crystal & space group & functional & E$_g$ (r2SCAN+SOC) [eV] & measured \\
\hline
monoclinic BaBe$_2$(BO$_3$)$_2$ & #15 & r2SCAN + spin-orbit coupling & 6.32 & - \\
KAgSO4 & P63 & r2SCAN + spin-orbit coupling & 3.07 & - \\
orthorhombic Mg$_{14}$CdZnO$_{16}$ & #47 & r2SCAN + spin-orbit coupling & 3.12 & - \\
SiCl2 & Pnma & r2SCAN + spin-orbit coupling & 2.11 & - \\
monoclinic Rb$_2$Cu$_2$ThS$_4$ & #12 & r2SCAN + spin-orbit coupling & 1.30 & - \\
monoclinic Y$_2$I$_3$ & #12 & r2SCAN + spin-orbit coupling & 0.65 & - \\
CuAsP & P21/c & r2SCAN + spin-orbit coupling & 0.78 & - \\
NaBeH3 & P21/c & r2SCAN + spin-orbit coupling & 5.22 & - \\
monoclinic Na$_3$Bi$_2$ScS$_6$ & #12 & r2SCAN + spin-orbit coupling & 1.68 & - \\
orthorhombic Ag$_2$CdGeS$_4$ & #33 & r2SCAN + spin-orbit coupling & 1.30 & band gap 2.32 eV (UV/vis/NIR diffuse reflectance) \\
orthorhombic La$_3$TaO$_7$ & #65 & r2SCAN + spin-orbit coupling & 3.99 & La3TaO7 (orthorhombic weberite, Cmcm): band gap 4.6 eV \\
UN2 & Fm-3m & r2SCAN + spin-orbit coupling & 0.75 & - \\
rhombohedral Cs$_2$MgZnF$_6$ & #166 & r2SCAN + spin-orbit coupling & 6.09 & - \\
monoclinic CaTeO$_3$ (calcium tellurite) & #14 & r2SCAN + spin-orbit coupling & 3.60 & - \\
cotunnite hafnium dioxide & - & r2SCAN + spin-orbit coupling & 3.92 & HfO2 (phase not stated): band gap 5.9 eV \\
Y2Ga3Al3(BO3)8 & P1 & r2SCAN + spin-orbit coupling & 5.87 & - \\
cubic Pb$_7$SnTe$_8$ & #225 & r2SCAN + spin-orbit coupling & 0.00 & - \\
monoclinic CaWO$_4$·2H$_2$O & #15 & r2SCAN + spin-orbit coupling & 5.48 & - \\
monoclinic C$_2$H$_2$O$_4$ (ethanedioic acid) & #14 & r2SCAN + spin-orbit coupling & 3.67 & - \\
monoclinic Ca$_2$AgBiSe$_4$ & #10 & r2SCAN + spin-orbit coupling & 0.60 & - \\
Li7Ba2CuN4 & Imm2 & r2SCAN + spin-orbit coupling & 0.57 & - \\
tetragonal NiSi$_3$P$_4$ & #121 & r2SCAN + spin-orbit coupling & 0.43 & - \\
monoclinic Ca$_5$Si$_2$N$_6$ & #12 & r2SCAN + spin-orbit coupling & 2.90 & - \\
triclinic C$_{19}$H$_{16}$O$_3$ & #2 & r2SCAN + spin-orbit coupling & 1.71 & - \\
bayerite alumina trihydrate & - & r2SCAN + spin-orbit coupling & 6.41 & - \\
orthorhombic KCu$_2$VSe$_4$ & #40 & r2SCAN + spin-orbit coupling & 1.00 & - \\
C4H14MgN2O10P2 & P21 & r2SCAN + spin-orbit coupling & 4.39 & - \\
tetragonal Cd$_2$GeSe$_4$ & #82 & r2SCAN + spin-orbit coupling & 1.34 & - \\
orthorhombic RbNa$_2$BO$_3$ & #59 & r2SCAN + spin-orbit coupling & 3.84 & - \\
monoclinic CoVO$_4$ & #12 & r2SCAN + spin-orbit coupling & 1.30 & - \\
rhombohedral KCd$_2$IO$_6$ & #146 & r2SCAN + spin-orbit coupling & 1.84 & - \\
tetragonal Na$_2$Mg$_2$AsP & #99 & r2SCAN + spin-orbit coupling & 1.91 & - \\